DFT results

PbSnSe2 (space group P4/nmm)
functional: PET-OMat-S (machine-learned potential)
volume: 29 Å³/atom

SbSn(100) surface (space group I-4m2), slab thickness = 14.9 Å
functional: AM05
remark: doubtful: it includes the strain energy of another functional's geometry
surface energy: 0.3 J/m2

ordered TiSi1.5Ge0.5 (space group C2)
functional: PET-OMat-S (machine-learned potential)
volume: 15 Å³/atom

O5Sc2Sn, thin film exposing the (001) face, slab thickness of about 10 Å, surface indexed in the ordered cell
functional: GGA-PBEsol
lattice constant a: 3.924 Å
lattice constant b: 10.41 Å
mean distance to the nearest neighbour: 1.988 Å
height between the outermost atoms: 8.459 Å

CGeSi2(11-20) surface (space group R3m), slab thickness = 10.0 Å
functional: DFT-LDA
work function: 4.7 eV

24H-CdI2 (space group P3m1)
functional: optB88-vdW
volume: 38 Å³/atom
experiment: volume = 35.45 Å³/atom (diffraction)

NiSi(100) surface (space group Pmmn), slab thickness = 8.8 Å
functional: GGA-PBEsol
calculated band gap: 0.0 eV
experiment: bulk NiSi (Pnma): band gap = 0 eV (a metal, no gap)

MnFeGaBi (space group Pmn21)
functional: MACE-MPA-0 (machine-learned potential)
bulk modulus: 58 GPa

NiSn2Zn(11-20) surface (space group P-3m1), slab thickness = 8.3 Å
functional: PET-OMat-S (machine-learned potential)
surface energy: 0.8 J/m2

HSi (space group P-3m1), 2D slab, 1L
functional: r2SCAN+rVV10
formation energy: 0.1 eV/atom

Al2Cu (space group C2/m), (001) surface, 18.0 Å film
functional: GGA-PBE
mean distance to the nearest neighbour: 2.620 Å
distance between the film's outermost nuclei: 15.96 Å
shortest distance between two atoms: 2.584 Å

Br3Sb (space group R-3), 2D slab, 3-layer stack
functional: PBE0@PBE
electron affinity: 3.4 eV

A15 Zr3Sn (space group Pm-3n), Ge substituting for Sn, 1 in 8
functional: GGA-PBEsol
density of states within about 0.4 eV of the Fermi level: 1.261 states/eV per atom

W2C (space group P-31m), F substituting for C (site 2 of 2), 1 in 9
functional: PET-MAD-S 1.6 (machine-learned potential)
substitution energy: 1.6 eV

AuMg3, thin film exposing the (0001) face, ~8 Å thick, outermost Mg replaced by Hg
functional: LDA+SOC
density of states within about 0.2 eV of the Fermi level: 0.399 states/eV per atom

OPt3S5Zn (space group Amm2)
functional: GGA-PBE
remark: doubtful: the cell and its end members may not have kept one structure
energy of mixing from Pt3ZnO6 and Pt3ZnS6 in the Cmmm structure: 21.88 meV/atom